[HSE06+D3] ScIrSeS2 (Pnma): ΔEf = -1.2 eV/atom
[r²SCAN] ZnGa2SiN4 (I-42m): ΔEf = -0.8 eV/atom
[r²SCAN] tungsten silicide (WSi2) (C222): ΔEf = -0.3 eV/atom; vs measured: WSi2 (I4/mmm): formation enthalpy = -22.2 kcal/mol (298 K)
[r2SCAN+rVV10] silver scandium sulfide AgScS2 (I41md): ΔEf = -1.4 eV/atom
[r²SCAN] TmGeO (R-3m): ΔEf = -2.5 eV/atom
[r²SCAN] Pt3Ga2Al4 intermetallic (P-3m1): ΔEf = -0.9 eV/atom
[HSE06] AlTa3S6 (P6322): ΔEf = -1.3 eV/atom
[r2SCAN+rVV10] ceric molybdate (CeMo2O8) (P-3m1): ΔEf = -2.5 eV/atom
[r²SCAN] NaHg5 intermetallic (P6/mmm): ΔEf = -0.2 eV/atom
[r2SCAN+rVV10] vanadium rhenium sulfide VReS4 (Pmma): ΔEf = -0.9 eV/atom
[r2SCAN+rVV10] platinum sulfide Pt3S2 (Cmmm): ΔEf = -0.1 eV/atom
[r2SCAN+rVV10] Ge3Se2S (Pnma): ΔEf = -0.2 eV/atom
[r2SCAN+rVV10] ruthenium tungsten nitride RuWN2 (P63/mmc), NSP calculation: ΔEf = 0.2 eV/atom
[r²SCAN] potassium thallium oxide KTl5O3 (P31m): ΔEf = -0.8 eV/atom
[r²SCAN] yttrium aluminum germanide YAl3Ge3 (R-3): ΔEf = -0.4 eV/atom
[rev-vdW-DF2] BiAsTe2S (R3m): ΔEf = -0.2 eV/atom
[r2SCAN+rVV10] InGa3Hf6N6Cl6 (P-3): ΔEf = -1.7 eV/atom
[r²SCAN] PdAu2Be3 intermetallic (Cmcm): ΔEf = -0.3 eV/atom
[r²SCAN] LuFeCoSi2 (I-4m2): ΔEf = -0.6 eV/atom
[r2SCANh] CaSn3S4 (R3): ΔEf = -0.9 eV/atom
[r²SCAN] scandium titanium nitride Sc10Ti4N15 (C2/m): ΔEf = -2.0 eV/atom
[r²SCAN] LiMoN2 (R3m): ΔEf = -0.6 eV/atom; vs measured: LiMoN2 (R3): formation enthalpy = -390 kJ/mol (high-temperature calorimetry)
[r²SCAN] Hf2ZrO3N2 (Cmcm): ΔEf = -2.9 eV/atom
[r²SCAN] BeSi2C2 (P3m1): ΔEf = 0.1 eV/atom